rev-vdW-DF2 run on trigonal Sc₂ZrP₂ (space group P-3m1) finished: volume = 20 Å³ per atom
DFT (r2SCAN) run on RbInSn2Te6 (space group P1) finished: volume = 41 Å³ per atom
DFT (r2SCAN) run on hexagonal Tm₆AuBi₂ (space group P-62m) (remark: 4f moments left out) finished: net moment = 0.5 μB per atom
r²SCAN+rVV10 run on Te2Cl (space group Cm) finished: volume = 31 Å³ per atom
DFT (r2SCAN) run on cubic Mn₂VGa (space group Fm-3m) finished: density = 6.91 g/cm³, cohesive energy = 3.80 eV/atom, states at Fermi level = 0.49 per eV per atom
PBEsol, fully quasi-harmonic run on tetragonal calcium fluoroberyllate (CaBeF₄) (space group I4₁/a) finished: mean linear thermal expansion at 300 K in the full quasi-harmonic approximation by PBEsol = 17.9 10⁻⁶/K
r²SCAN+U run on Cs2AgNiF6 (space group I4/mmm) (remark: the magnetic order is undecided) finished: largest atomic moment = 1.64 μB, magnetisation = 0.07 T, lead of parallel spins over the best other order = 1 meV per magnetic atom
r²SCAN+U run on orthorhombic Bi₂MoO₆ (space group Pca2₁) finished: net moment = 0.0 μB per atom
DFT-PBE run on orthorhombic ScNiSi (space group Pnma) finished: energy of formation = -0.9 eV per atom
DFT (r2SCAN) run on hexagonal LiPtAs (space group P6₃/mmc) finished: volume = 15 Å³ per atom
r²SCAN+U run on monoclinic K₃Cr₂O₄F₄ (space group C2) finished: density = 2.53 g/cm³
r²SCAN+U run on triclinic Mg₂MnWO₆ (space group P-1) finished: calculated least direct gap = 2.38 eV
r²SCAN+U run on orthorhombic neodymium manganite (remark: 4f moments left out) finished: largest atomic moment = 3.36 μB, magnetisation = 0.77 T, lead of parallel spins over the best other order = 6 meV per magnetic atom [experiment: ordered moment 4.1 μB (orthorhombic perovskite, for Mn, 2 K, A-type antiferromagnetic Mn order, neutron powder diffraction)]
hybrid DFT (HSE06) run on CaPb2F6 (space group P-62m) finished: volume = 14 Å³ per atom
r²SCAN+rVV10 run on orthorhombic Cs₂Mn₇As₄Te₂ (space group Pmm2) finished: calculated least direct gap = 0.65 eV
DFT (r2SCAN) run on orthorhombic Mn₂SnOF₄ (space group Imm2) finished: net moment = 0.0 μB per atom
DFT (r2SCAN) run on Lu2Co3Ir (space group P63/mmc), no spin finished: energy of formation = -0.3 eV per atom
r²SCAN+rVV10 run on SrIn2S4 (space group Cmcm) finished: volume = 23 Å³ per atom [experiment: SrIn2S4 (Fddd): volume 25.66 Å³/atom (diffraction)]
DFT-PBE run on cubic BaSr(O₂)₃ (space group Pm-3) finished: net moment = 0.2 μB per atom
r²SCAN+rVV10 run on rhombohedral potassium calcium chloride (KCaCl₃) (space group R3c) finished: energy of formation = -2.6 eV per atom [experiment: KCaCl3 (orthorhombic, Pnma): formation enthalpy -1244.3 kJ/mol (298 K)]
DFT (r2SCAN) run on tetragonal YbSb₂O₄Br (space group P4/mmm) (remark: the magnetic order is undecided) finished: net moment = 0.0 μB per atom
r²SCAN+U run on monoclinic PdCrCl₆ (space group C2) finished: density = 3.20 g/cm³, energy above competing phases = 18 meV/atom
DFT (r2SCAN) run on orthorhombic MnClF (space group Pmn2₁) finished: volume = 17 Å³ per atom
DFT (r2SCAN) run on orthorhombic CsCdGaS₃ (space group P222₁) finished: volume = 30 Å³ per atom
DFT (r2SCAN) run on tetragonal Ta₂O₃I₄ (space group I4₁) finished: density = 5.43 g/cm³, energy above competing phases = 42 meV/atom, cohesive energy = 4.98 eV/atom
DFT (r2SCAN) run on rhombohedral Tl₂Ge(BO₃)₂ (space group R-3m) finished: volume = 14 Å³ per atom
hybrid DFT (HSE06) run on MgZn2N2 (space group P-3m1) finished: calculated band gap = 1.5 eV
DFT-PBE run on cubic Li₂AlB (space group F-43m) finished: calculated least direct gap = 2.39 eV
r²SCAN+rVV10 run on trigonal HfMnSb₂ (space group P-3m1) finished: net moment = 1.1 μB per atom
hybrid DFT (HSE06) run on trigonal Rb₃As₂I₉ (space group P-3m1) finished: calculated band gap = 1.9 eV
DFT (r2SCAN) run on rhombohedral CoPtF₆ (space group R-3) finished: volume = 12 Å³ per atom [experiment: volume 12.46 Å³/atom (diffraction)]
r²SCAN+rVV10 run on Sr2AgO2Br (space group R-3m) finished: volume = 23 Å³ per atom